Formula & Space group & Case & Theory & Remark & Result & observed \\
\hline
B1 niobium monocarbide & - & - & MACE-MPA-0 (machine-learned potential) & without LO-TO splitting & highest Γ-point phonon frequency 429 1/cm & zone-centre TO phonon 17 THz (zone-centre optical mode, TO and LO not distinguished) \\
rock-salt germanium monosulfide & #225 & - & DFT-PBEsol & - & Voigt–Reuss–Hill shear modulus 54.05 GPa; VRH-averaged elastic modulus E 129.8 GPa; C11 199.7 GPa; C12 8.58 GPa; C44 36.20 GPa; VRH Poisson's ratio 0.201 & - \\
Pd2GeSi & Pmc21 & - & DFT-PBE & - & near-Fermi-level density of states (DOS, window half-width ≈ 0.2 eV) 0.297 states/eV per atom & - \\
MgZnO$_2$ & #46 & - & MACE-MPA-0 (machine-learned potential) & - & formation energy -2.2 eV per atom & - \\
Co2PAs & Pmc21 & -3.6% biaxial strain in the (001) plane & DFT-PBEsol & - & longest As–X distance (X = first-shell neighbor) 2.363 Å; out-of-plane strain ε$_⊥$ for the (001) orientation 3.533 % & - \\
Ga$_4$P$_3$As & #38 & - & DFT-PBEsol & doubtful & electron band mass 0.16 mₑ & - \\
TiTaSi$_4$ & #22 & +3% [100] uniaxial strain & DFT-PBEsol & - & near-Fermi-level density of states (DOS, window half-width ≈ 0.2 eV) 0.249 states/eV per atom; strain-induced change in total energy 13.22 meV/atom; σ$_{uniaxial}$ (tensile > 0) 9.762 GPa & - \\
alpha′-CoFe & - & - & EAM (force field) & - & Voigt–Reuss–Hill shear modulus 68.39 GPa; VRH-averaged elastic modulus E 183.0 GPa; VRH Poisson's ratio 0.338; polycrystalline longitudinal sound velocity 5.772 km/s; polycrystalline transverse sound velocity 2.857 km/s; elastic Debye temperature θ$_D$ 424.5 K & - \\
TiGe$_3$O$_8$ & #12 & - & rev-vdW-DF2 & - & electron band mass 1.13 mₑ & - \\
B2NAs & P-6m2 & on the lattice of B2NP & rev-vdW-DF2 & without LO-TO splitting & highest Γ-point phonon frequency 1372 1/cm & - \\
Ga$_4$Sb$_3$As & #8 & biaxial ε$_∥$ = -1%, (001) plane & BLYP+D3 & - & mean atomic volume 29 Å³/atom & - \\
GeSiC2 & P3m1 & -1% biaxial strain in the (0001) plane & DFT-r2SCAN & - & strain-induced change in total energy 4.115 meV/atom; mean in-plane stress σ$_∥$ (positive = tensile) -5.918 GPa & - \\
GaAlBi$_2$ & #156 & -1.6% [0001] uniaxial strain & rSCAN & doubtful: the k-mesh, or the interpolation on it, may be too coarse & near-Fermi-level density of states (DOS, window half-width ≈ 0.2 eV) 0.025 states/eV per atom & - \\
stannite-type copper cadmium tin selenide & - & - & DFT-PBEsol & - & mean atomic volume 24 Å³/atom & volume 24.26 Å³/atom (diffraction) \\
Ba2SrSi6N2O12 & P3 & - & DFT-r2SCAN & - & unit cell dimension a 7.493 Å; lattice parameter c 6.360 Å; volumetric mass density 4.031 g cm⁻³; mean NN distance 1.766 Å; minimum first-shell distance around Si 1.587 Å; longest Si–X distance (X = first-shell neighbor) 1.734 Å & - \\
Al$_2$Se$_2$ClBr & #25 & - & PBE+D3(BJ) & - & unit cell dimension a 3.530 Å; unit-cell edge length b 5.172 Å; lattice parameter c 7.412 Å; volumetric mass density 4.016 g cm⁻³; mean NN distance 2.463 Å; minimum first-shell distance around Al 2.385 Å & - \\
In2AlBN4 & Cm & - & DFT-r2SCAN & - & mean atomic volume 12 Å³/atom & - \\
HfZr$_3$S$_8$ & - & atomically thin sheet & DFT-r2SCAN & - & formation energy -1.8 eV per atom & - \\
TaTi$_2$VSi$_4$ & #25 & under 16 GPa & DFT-PBEsol & - & longest Si–X distance (X = first-shell neighbor) 2.805 Å; dilatation ΔV/V -8.300 % & - \\
ScHO2 & P21/m & - & r²SCAN+D3(BJ) & - & smallest separation between any scandium atom and another atom 2.103 Å & - \\
Ta3Nb5N8 & P3m1 & -0.8% biaxial strain in the (0001) plane & DFT-PBEsol & - & mean atomic volume 11 Å³/atom & - \\
MnBi2P2I2 & R-3m & -1% biaxial strain in the (0001) plane & DFT (LDA) & - & theoretical bandgap 0.0 eV & - \\
HfZr$_2$In & #225 & - & PET-OMat-S (machine-learned potential) & - & min. optical phonon freq. at Γ (imag. as negative) 102.2 1/cm & - \\
In$_3$GaTe$_2$Se$_2$ & #156 & - & PET-OMAD-S+D3(BJ) (machine-learned potential) & - & C44 13.72 GPa & - \\
Al$_2$PAs & #156 & - & DFT (LDA) & - & theoretical smallest direct gap 1.937 eV & - \\
In$_2$SSe$_2$ & #164 & biaxial ε$_∥$ = -1%, (0001) plane & r²SCAN+D3(BJ) & - & unit cell dimension a 3.866 Å; lattice parameter c 9.470 Å; volumetric mass density 5.686 g cm⁻³; mean NN distance 2.663 Å; minimum first-shell distance around In 2.617 Å; longest In–X distance (X = first-shell neighbor) 2.845 Å & - \\
InB$_2$P$_3$ & #146 & - & PET-MAD-S 1.6 (machine-learned potential) & - & min. optical phonon freq. at Γ (imag. as negative) 102.4 1/cm & - \\
tetragonal molybdenum monoboride & - & +3% (100) biaxial strain, out-of-plane dimension fixed & PET-OMAD-S (machine-learned potential) & - & strain-induced change in total energy 34.94 meV/atom; mean in-plane stress σ$_∥$ (positive = tensile) 17.08 GPa & - \\
AlNO$_4$ & #152 & - & MACE-MPA-0+D3(BJ) (machine-learned potential) & - & bulk elastic modulus 87 GPa & - \\
FeCo$_2$Ni$_4$Au & #25 & - & MACE-MPA-0 (machine-learned potential) & - & formation energy 0.1 eV per atom & - \\
BaFCl & #129 & biaxial ε$_∥$ = +0.75%, (001) plane & DFT-PBEsol & - & directional harmonic mean hole mass ⟨1/m$_h$*⟩⁻¹ 1.444 mₑ; strain-induced change in total energy 0.346 meV/atom; mean in-plane stress σ$_∥$ (positive = tensile) 0.446 GPa & - \\
SnGe$_3$ & #156 & -2.4% [0001] uniaxial strain & DFT (LDA) & - & mean atomic volume 25 Å³/atom & - \\